Calculated properties

* molybdenum germanide MoGe (space group No. 129): LDA cell volume per atom 15 Å3/atom
* BeCu2SnTe4 (space group I-4): rSCAN (remark: doubtful: the gap is so narrow that the bands may be inverted) CBM effective mass 0.19 m_e
* Li2ZnSiS4 (space group No. 31): HISS calculated E_g^dir 4.685 eV
* scandium gallium aluminum nitride Sc2Ga3AlN6 (space group No. 65): r²SCAN cell volume per atom 10 Å3/atom
* GeBi4Te7 (space group No. 164): optB86b-vdW calculated E_g^dir 0.408 eV; vs measured: band gap = 0.21 eV (powder, temperature dependence of resistivity in the intrinsic region)
* scandium oxysulfide (space group No. 164): vdW-DF-cx enthalpy of formation -3.4 eV/atom; vs measured: Sc2O2S (hexagonal, P63/mmc): formation enthalpy = -1828 kJ/mol (298 K)
* Sc2TaPt3 intermetallic (space group No. 71): r2SCAN+SOC enthalpy of formation -1.1 eV/atom
* Fe2Zn2OSe3 (space group No. 21): r²SCAN cell volume per atom 19 Å3/atom